1. Sn6SiO8 (F-43m): r2SCANh computed smallest direct band-gap energy Eg,dir 2.62 eV, computed band gap including spin-orbit coupling 2.28 eV, density 5.21 g/cc, energy above the lowest-energy combination of other phases 73 meV atom⁻¹
2. Ba2Sc2O5 (Ima2): DFT-HSE06 computed smallest direct band-gap energy Eg,dir 4.21 eV
3. ZnGaAsS (R3m): DFT-HSE06 computed smallest direct band-gap energy Eg,dir 1.92 eV
4. ordered AlSb0.5P0.5 (I-42d): HSE06+D3 computed smallest direct band-gap energy Eg,dir 1.74 eV, density 3.64 g/cc, energy above the lowest-energy combination of other phases 32 meV atom⁻¹
5. beta-GeSe2 (P21/c): DFT-HSE06 computed smallest direct band-gap energy Eg,dir 2.44 eV, computed band gap including spin-orbit coupling 2.38 eV [experimental value: band gap 2.5 eV (crystalline)]
6. monoclinic hafnium oxide (P21/c): DFT-HSE06 computed smallest direct band-gap energy Eg,dir 5.79 eV, density 10.08 g/cc, energy above the lowest-energy combination of other phases -378 meV atom⁻¹ [experimental value: smallest direct gap 5.61 eV (monoclinic, powder, 300 K, diffuse reflectance), density 10.108 g/cm³ (monoclinic, baddeleyite type, 298 K, X-ray density)]
7. MgAl2GeN4 (Pmn21): DFT-HSE06 computed smallest direct band-gap energy Eg,dir 4.85 eV, computed band gap including spin-orbit coupling 4.85 eV
8. Ag2In2TeS3 (C2): DFT-HSE06 computed smallest direct band-gap energy Eg,dir 1.32 eV
9. SrCu2O2 (I41/amd): DFT-r2SCAN computed smallest direct band-gap energy Eg,dir 2.12 eV [experimental value: optical gap 3.3 eV (tetragonal, direct, approximate)]
10. orthorhombic beryllium silicon nitride (Pna21): DFT-HSE06 computed smallest direct band-gap energy Eg,dir 6.66 eV, density 3.26 g/cc, energy above the lowest-energy combination of other phases -140 meV atom⁻¹ [experimental value: density 3.24 g/cm³ (298 K, X-ray)]
11. NaNb3O6 (Immm): DFT-HSE06 computed smallest direct band-gap energy Eg,dir 0.93 eV, computed band gap including spin-orbit coupling 0.29 eV, density 5.58 g/cc, energy above the lowest-energy combination of other phases -29 meV atom⁻¹
12. Rb2HgSnSe4 (I-42m): DFT-HSE06 computed smallest direct band-gap energy Eg,dir 2.44 eV
13. arsenopyrite-type RhP2 (P21/c): DFT-HSE06 computed smallest direct band-gap energy Eg,dir 1.16 eV
14. pretulite (scandium phosphate): HSE06+D3 computed smallest direct band-gap energy Eg,dir 7.13 eV, density 3.77 g/cc, energy above the lowest-energy combination of other phases -168 meV atom⁻¹ [experimental value: density 3.7 g/cm³ (tetragonal)]
15. orthorhombic holmium aluminate: DFT-HSE06 (remark: 4f levels left out) computed smallest direct band-gap energy Eg,dir 7.66 eV, computed band gap including spin-orbit coupling 7.57 eV
16. lithium arsenide (P63/mmc): HSE06+D3 computed smallest direct band-gap energy Eg,dir 2.73 eV, density 2.77 g/cc, energy above the lowest-energy combination of other phases 22 meV atom⁻¹ [experimental value: density 2.42 g/cm³ (Na3As type)]
17. Ba3Sr3Sb2N2 (P63/mmc): DFT-HSE06 computed smallest direct band-gap energy Eg,dir 1.34 eV
18. wurtz-stannite Cu2FeSiSe4: DFT-HSE06 computed smallest direct band-gap energy Eg,dir 2.14 eV
19. monoclinic scandium oxyfluoride (P21/c): DFT-HSE06 computed smallest direct band-gap energy Eg,dir 6.53 eV
20. CuTaS3 (Pnma): DFT-HSE06 computed smallest direct band-gap energy Eg,dir 1.18 eV [experimental value: band gap 1.24 eV (photoluminescence)]
21. Ba3Ti2O7 (Fmm2): DFT-HSE06 computed smallest direct band-gap energy Eg,dir 4.03 eV
22. wurtzite ZnO (P63mc): r2SCANh computed smallest direct band-gap energy Eg,dir 2.15 eV, density 5.75 g/cc, energy above the lowest-energy combination of other phases -995 meV atom⁻¹ [experimental value: band gap 3.35 eV (300 K), density 5.66 g/cm³ (zincite, 293 K)]
23. gallium vanadate (Cmcm): DFT-HSE06 computed smallest direct band-gap energy Eg,dir 4.99 eV, density 4.44 g/cc, energy above the lowest-energy combination of other phases 32 meV atom⁻¹
24. Cd2SnSiAs4 (I-4): DFT-HSE06 computed smallest direct band-gap energy Eg,dir 0.84 eV
25. La3ScO6 (R-3): DFT-HSE06 computed smallest direct band-gap energy Eg,dir 5.63 eV, density 5.64 g/cc, energy above the lowest-energy combination of other phases 32 meV atom⁻¹
26. CsK(BH4)2 (R-3m): DFT-HSE06 computed smallest direct band-gap energy Eg,dir 7.20 eV
27. SrAlTaO5 (C2/c): DFT-HSE06 computed smallest direct band-gap energy Eg,dir 5.63 eV, computed band gap including spin-orbit coupling 5.47 eV
28. rhombohedral praseodymium aluminate: DFT-HSE06 (remark: 4f levels left out) computed smallest direct band-gap energy Eg,dir 5.53 eV
29. BaSrFe4O8 (P-31m): r2SCANh computed smallest direct band-gap energy Eg,dir 4.20 eV, density 4.64 g/cc, energy above the lowest-energy combination of other phases -17 meV atom⁻¹
30. hafnium(IV) nitride (Cmcm): DFT-r2SCAN computed smallest direct band-gap energy Eg,dir 0.54 eV [experimental value: Hf3N4 (I-43d): band gap 2.05 eV (soft X-ray absorption and emission spectroscopy)]
31. AgCuAl2S4 (I-42m): DFT-HSE06 computed smallest direct band-gap energy Eg,dir 2.60 eV, density 3.68 g/cc, energy above the lowest-energy combination of other phases 38 meV atom⁻¹
32. GdI4 (C2/m): DFT-HSE06 computed smallest direct band-gap energy Eg,dir 2.72 eV